| crystal | space group | system | functional | remark | highest Γ-point phonon frequency [cm^-1] | expt. |
|---|---|---|---|---|---|---|
| Ga3P2As | P3m1 | - | r2SCAN | without LO-TO splitting | 374 | - |
| Ga4TeSeS2 | P3m1 | - | rVV10 | without LO-TO splitting | 303 | - |
| wurtzite GaP | P63mc, no. 186 | +1.5% biaxial strain parallel to (11-20) | PBEsol | without LO-TO splitting | 352 | unstrained GaP (zincblende, F-43m): highest zone-centre phonon = 365 cm⁻¹ (quoted experimental phonon frequency) |
| AlGa3P4 | P-43m, no. 215 | lattice parameters set to AlIn3P4 values | r2SCAN | without LO-TO splitting | 339 | - |
| B2 LaZn | - | -1% biaxial strain parallel to (111) | LDA | without LO-TO splitting | 124 | - |
| calcite-type AlBO3 | R-3c, no. 167 | - | PBEsol | without LO-TO splitting | 1246 | - |
| RbAgCuBr4 | I-4m2, no. 119 | - | PET-OMat-S (machine-learned potential) | without LO-TO splitting | 193 | - |
| LaBiAl2O6 | P-3m1, no. 164 | - | SevenNet-0 (machine-learned potential) | without LO-TO splitting | 824 | - |
| NiAs-type NiS | - | -1.2% biaxial strain parallel to (0001) | PET-OMat-S (machine-learned potential) | without LO-TO splitting | 296 | unstrained NiS (R3m): highest zone-centre phonon = 370 cm⁻¹ (Raman) |
| CH | P-3m1 | +1.5% shear strain between [11-20] and [1-100] | PBE+D3(BJ) | without LO-TO splitting | 2913 | - |
| wurtzite MgO | P63mc | +2% biaxial strain in the (10-10) plane | PET-OMAD-S (machine-learned potential) | without LO-TO splitting | 512 | unstrained MgO (rocksalt, Fm-3m): highest zone-centre phonon = 396.5 cm⁻¹ (single crystal, 295 K, infrared reflectance) |
| Cu2ScGaO4 | P-3m1, no. 164 | - | PBE | without LO-TO splitting | 719 | - |